DFT results

Al₅N₂AsSb₂ [Cm, no. 8] by SCAN+rVV10 → DOS near EF (about ±0.2 eV) 0.105 states/eV per atom
Cu₂In₃ [P3̄m1, no. 164] by WC → average volume per atom 19.1 Å^3/atom
Ag₂AlBS₄ [I4̄, no. 82] by GGA-PBEsol (remark: without LO-TO splitting) → maximum zone-center phonon frequency (no LO-TO splitting) 615 cm⁻¹
Pd₂AlGaTe₈ [P1̄, no. 2] by SG4 → average volume per atom 24.5 Å^3/atom
BiTaO₄ (bismuth tantalate) [Cmc2₁, no. 36] by r²SCAN → average volume per atom 13.9 Å^3/atom; vs measured: BiTaO4 (Pnna): volume = 13.72 Å³/atom (diffraction)
AlTe (aluminum monotelluride) [R3̄m, no. 166], initialized in the C2/m phase by PET-OMat-S+D3(BJ) (machine-learned potential) → relative total energy (R3m phase taken as zero) 0.14 meV/atom
Ga₂AlN₃ [P3̄m1, no. 164] by GGA-PBEsol → bulk elastic modulus 243 GPa
Al₃P₂As [P4̄m2, no. 115] by GGA-PBEsol (remark: without LO-TO splitting) → maximum zone-center phonon frequency (no LO-TO splitting) 461 cm⁻¹